First-principles data

crystal & symmetry & system & observed & method & remark & result \\
\hline
AgCuCdSiSe4 & I-4 & - & - & GGA-PBEsol & doubtful: the gap is so narrow that the bands may be inverted & electron effective mass m* 0.05 m₀ \\
Cr5NiPt2N2 & I4/mmm & - & - & r2SCAN+rVV10 & - & total magnetic moment per atom 1.23 μB/atom \\
Nb2VMn3 & P4/mmm & +1% biaxial strain in the (110) plane & - & GGA-PBEsol & - & mean atomic volume 13.2 A^3/atom \\
BeHgMg2Se4 & R3m & - & - & r²SCAN & doubtful & average electronic part of the relative permittivity 5.715; isotropically averaged refractive index n(λ → ∞) 2.391 \\
CeFeGe3 & I4mm & -1% uniaxial strain along [001] & - & rev-vdW-DF2 & doubtful: the average over energy may be far from the value at the Fermi level itself, and can even change the other way & density of states within about 0.2 eV of the Fermi energy 1.604 states/eV per atom \\
Al7P4As2Sb & R3m & on the lattice of Ga7P4As2Sb & - & r²SCAN & - & calculated minimum vertical band gap 1.172 eV \\
ordered Mg0.5Zn0.5Zr2 & P4/mmm & - & - & GGA-PBEsol & - & a 3.024 Å; unit cell dimension c 13.66 Å; ρ_calc 6.043 g cm⁻³; average nearest-neighbor distance 2.979 Å; avg. distance from Zr to its 12 NNs 3.095 Å \\
NbTi2Ru & P4/mmm & - & - & PET-OMat-S (machine-learned potential) & - & mean atomic volume 16.1 A^3/atom \\
ordered Cs2S0.5Se0.5 & P4/mmm & - & - & DD-RSH-CAM & - & calculated minimum vertical band gap 3.769 eV \\
cubic barium metaplumbate & - & - & - & r²SCAN & - & highest phonon frequency at q = 0 for the cell used in the calculation 666.3 1/cm \\
In2O3 & Pbcn & +3% biaxial strain in the (010) plane, other dimensions held & - & PET-OMat-S (machine-learned potential) & - & strain energy Es 22.93 meV atom⁻¹; half-trace of the in-plane stress tensor (compression negative) 8.815 GPa \\
AlAsO4 (aluminum arsenate) & I-4 & +2% biaxial strain in the (001) plane & unstrained AlAsO4 (P3121): volume 13.68 Å³/atom (diffraction) & GGA-PBEsol & - & mean atomic volume 16.9 A^3/atom \\
AuGeBi & P3m1 & - & - & WC & - & density of states within about 0.2 eV of the Fermi energy 0.458 states/eV per atom; mean magnitude of the group velocity on the Fermi surface 10.92 10⁵ m/s \\
CaZnSi2N4 & I-4 & - & - & PET-OMAD-S+D3(BJ) (machine-learned potential) & - & mean atomic volume 10.9 A^3/atom \\
TaCu & P-6m2 & on the lattice of TaAl & - & DFT-LDA & - & density of states within about 0.2 eV of the Fermi energy 0.678 states/eV per atom; mean magnitude of the group velocity on the Fermi surface 4.143 10⁵ m/s; unscreened plasma energy averaged over polarisation directions 4.692 eV; basal-plane Drude plasma energy ħω_p 4.766 eV; free-carrier plasma energy in the c direction 4.543 eV; directionally averaged resistivity–mean free path product 10.96 10⁻¹⁶ Ω m² \\
ordered BiSbS0.5Se0.5Te2 & Cm & +1% uniaxial strain along [001] & - & optPBE-vdW & - & strain energy Es 0.478 meV atom⁻¹; uniaxial tensile stress (negative in compression) 0.478 GPa \\